Crystal, Space group, experiment, Method, Volume [Å³ per atom]
SnCa3Te4, P4/mmm, -, PBEsol, 31
ordered CdGe0.5Si0.5P2, I-4, -, r2SCAN+rVV10, 22
Tl2Cu2SnTe4, Fmm2, -, r2SCAN+rVV10, 28
MoGa2O6, Pbcn, -, r2SCAN+rVV10, 10
Rh15Co8NiS32, C2/m, -, HSE06, 17
CrB-type GaSc, -, volume 19.98 Å³/atom (diffraction), PBEsol, 19
Sn3SrSe4, R-3m, -, r2SCAN+rVV10, 28
hcp Hf, -, volume 22.38 Å³/atom (diffraction), PBEsol, 22
Zn3HgMg8Te12, P1, -, r2SCAN+rVV10, 32
GaPrBa2S5, Ima2, -, r2SCAN, 26
purpurite (MnPO4), -, -, r2SCAN+U, 12
MgIrO4, P21/c, -, PBEsol, 11